* LaPd₄Zn (F-43m): GAM V/N 19.4 Å³ per atom
* Y₂Cd₃Si₂ (C2/m), constrained to the Y₂Al₃Si₂ lattice: r²SCAN θ_D from the mean sound velocity 361.1 K
* N (C222₁), at p = 1.5 GPa: r2SCAN+D3(BJ) energy at which optical absorption first reaches 10 per micrometre 8.185 eV, reflectance at 589 nm 3.916 %, refractive index at a wavelength of 589 nm 1.494, optical extinction coefficient at a wavelength of 589 nm 0.000, refractive index at a wavelength of 193 nm 1.665, optical extinction coefficient at a wavelength of 193 nm 0.000; vs expt.: N2 (solid) at ambient pressure: refractive index = 1.22 (at 488 nm, 60 K)
* FeGeOS (P4/nmm): rev-vdW-DF2 V/N 18.0 Å³ per atom
* AgCo (P4/mmm): PBEsol+SOC electronic DOS in a window of about ±0.2 eV centered on the Fermi energy 1.262 states/eV per atom, largest on-site spin moment 1.746 Bohr magnetons, highest atom-resolved orbital moment m_L in absolute value 0.120 Bohr magnetons
* Hg2Cd2S3Te (Cm): r²SCAN V/N 28.0 Å³ per atom
* AgCu2GaTe4 (I-42m), +2% biaxial strain in the (001) plane: HSE electronic DOS in a window of about ±0.2 eV centered on the Fermi energy 0.499 states/eV per atom
* Sr₂IrO₄ (I4/mmm): MACE-MPA-0 (machine-learned potential) V/N 14.3 Å³ per atom; vs expt.: Sr2IrO4 (I41/acd): volume = 13.89 Å³/atom (diffraction)
* TiRhCoGa (I-4m2): HSE calculated bandgap 0.00 eV
* PdPtB (Fdd2): GGA-PBEsol electronic DOS in a window of about ±0.4 eV centered on the Fermi energy 0.267 states/eV per atom, Hill shear modulus 47.35 GPa, E_Hill 132.6 GPa, highest zone-center phonon frequency of the computed cell 696.9 1/cm, energy relative to the ordered Pmn21 structure -8.237 meV per atom, polycrystalline Poisson's ratio ν (Hill average) 0.401
* ordered KSbS₀.₅Se₁.₅ (P1): r²SCAN electron effective mass 0.43 m₀
* ordered Cs₀.₅Rb₀.₅Li₂As (Pmm2): GGA-PBEsol calculated lowest direct band-gap energy E_dir 0.654 eV